First-principles data

Task: estimate the r²SCAN result for rhombohedral In2S3 [R-3] (remark: without LO-TO splitting).
Answer: highest phonon wavenumber at q = 0 (without LO–TO splitting) 333 cm^-1
Measurements on In2S3 (beta, I41/amd) find a highest zone-centre phonon of 368 cm⁻¹ (300 K, Raman).

Q: What does HSE06 give for LiBa2AgAs2 [P-6m2] (on the lattice of LiBa2AgP2)?
A: The calculated smallest valence-to-conduction band gap at the same k-point is 1.168 eV.